DFT results

Cu2O3 (space group Fdd2), zinc substitutional on copper, on 1 of 12 sublattice sites
functional: r2SCAN+rVV10
calculated widest gap near the Fermi level: 0.249 eV
calculated gap between filled and empty levels: 0.249 eV

GaAlS3, neutral S vacancy (next to 3 Al and 1 Ga) in a sheet, 20-atom cell
functional: mTASK
calculated widest gap near the Fermi level: 3.653 eV
calculated gap between filled and empty levels: 3.653 eV

Sn6SiO8 (space group F-43m)
functional: HISS
calculated widest gap near the Fermi level: 2.490 eV
calculated gap between filled and empty levels: 2.490 eV

HgZn4Te5 (space group I-4m2), neutral Cu interstitial, 30-atom cell
functional: hybrid DFT (HSE06)
calculated widest gap near the Fermi level: 1.339 eV
calculated gap between filled and empty levels: 0.000 eV

KNa2YI6 (space group R3)
functional: DFT (r2SCAN)
calculated widest gap near the Fermi level: 3.891 eV
calculated gap between filled and empty levels: 3.891 eV

BaTl2Cr2O8 (space group R-3m), neutral interstitial oxygen, 26 atoms/cell
functional: r2SCANh
remark: doubtful
calculated widest gap near the Fermi level: 1.909 eV

InGa4Al3Se8 (space group P3m1), neutral In-on-Ga antisite (site 1 of 4), 64-atom cell
functional: HSE06+D3
calculated widest gap near the Fermi level: 1.865 eV
calculated gap between filled and empty levels: 1.865 eV

SnGe3SeTe3 (space group R3m), neutral germanium monovacancy (site 2 of 3), 32 atoms/cell
functional: DFT (r2SCAN)
calculated widest gap near the Fermi level: 0.464 eV
calculated gap between filled and empty levels: 0.000 eV

CsNa2TaS4 (space group I-42m), Pb substituting for Na, 1 in 8
functional: r2SCAN+rVV10
calculated widest gap near the Fermi level: 1.847 eV
calculated gap between filled and empty levels: 0.746 eV

Ag2Ga2Se3Te (space group C2)
functional: hybrid DFT (HSE06)
calculated widest gap near the Fermi level: 1.343 eV
calculated gap between filled and empty levels: 1.343 eV

K2B2ZrO6 (space group R-3m)
functional: revPBE0
calculated widest gap near the Fermi level: 6.135 eV
calculated gap between filled and empty levels: 6.135 eV

Li2NiO3 (space group C2/m)
functional: SCAN0
calculated widest gap near the Fermi level: 3.868 eV
calculated gap between filled and empty levels: 3.868 eV

Mg2BeCd3Te6 (space group P3m1), neutral tellurium on the beryllium site, 48 atoms/cell
functional: hybrid DFT (HSE06)
calculated widest gap near the Fermi level: 0.592 eV
calculated gap between filled and empty levels: 0.592 eV

InGa6P3As4 (space group R3m), neutral arsenic on the phosphorus site (site 2 of 3), 42 atoms/cell
functional: revPBE0
calculated widest gap near the Fermi level: 2.145 eV
calculated gap between filled and empty levels: 2.145 eV

Ca6Si2O (space group P2_1/c), cadmium substitutional on calcium (site 1 of 3), on 1 of 24 sublattice sites
functional: PBE0
calculated widest gap near the Fermi level: 1.113 eV
calculated gap between filled and empty levels: 1.113 eV

Sr2SnO4 (space group Pbam), germanium substitutional on tin, on 1 of 4 sublattice sites
functional: hybrid DFT (HSE06)
calculated widest gap near the Fermi level: 3.954 eV
calculated gap between filled and empty levels: 3.954 eV
experimental value: undoped Sr2SnO4 (Cmce): optical gap 4.6 eV (roughly, at an unstated temperature, by optical absorption)